Calculated properties

formula & space group & case & measured & method & calculated energy gap [eV] \\
\hline
ordered Al$_{0.75}$Ga$_{0.25}$P & Cm, #8 & (010) surface, 7.7 Å film & - & PBE+D3(BJ) & 1.93 \\
phenacite-type germanium(IV) nitride & - & (0001) surface, 4.7 Å film & - & HSE06@PBE & 1.34 \\
CuTiO2 & R-3m & (11-20) surface, 8.7 Å film & - & PBE & 0.00 \\
Ga$_2$AlBAs$_4$ & P3m1, #156 & - & - & HSE06 & 0.60 \\
monoclinic soda ash & - & - & - & PBEsol & 3.95 \\
B2 LuAu & Pm$\bar{3}$m, #221 & - & band gap = 0 eV (CsCl type, a metal, no gap) & PBEsol & 0.00 \\
ordered In$_{0.25}$Ga$_{0.75}$P & P3m1, #156 & (11$\bar{2}$0) surface, 9.9 Å film & - & PBE & 1.51 \\
BPS4 & I-4 & (100) surface, 10.6 Å film & bulk BPS4 (alloy, Ibam): band gap = 3.3 eV (UV-vis-NIR spectroscopy) & r2SCAN & 2.43 \\
B2 rubidium iodide & - & - & RbI (phase not stated): band gap = 6.26 eV (10 K) & PBEsol & 3.43 \\
germanium-IV & - & - & - & PBEsol & 0.00 \\
SnPtTe$_4$ & C2/m, #12 & (100) surface, 10.9 Å film & - & PBEsol & 0.00 \\
BiPO4 & Cmcm & (001) surface, 14.4 Å film & bulk BiPO4 (phase not stated): band gap = 4.2 eV (approximate value) & SCAN & 4.17 \\
MnP-type IrSi & Pnma & - & - & LDA & 0.00 \\
AuCrS₂ & No. 166 & - & - & LDA & 0.36 \\
Ge5C & P3m1 & (11-20) surface, 3.8 Å film & - & LDA & 0.40 \\
HfTiN & Pmn2$_1$, #31 & (100) surface, 6.2 Å film & - & LDA & 0.00 \\